crystal; symmetry; case; experiment; theory; result
L10 NiFe; P4/mmm; +0.8% uniaxial strain along [001]; -; SevenNet-0 (machine-learned potential); frequency of the lowest Γ-point optical mode (negative values denote imaginary frequencies) 169.9 cm⁻¹
demicheleite-(Cl) (bismuth sulfochloride); -; +1% uniaxial strain along [010]; unstrained BiSCl (Pnma): volume = 25.79 Å³/atom (diffraction); PBE+D3(BJ); volume 25 Å³/atom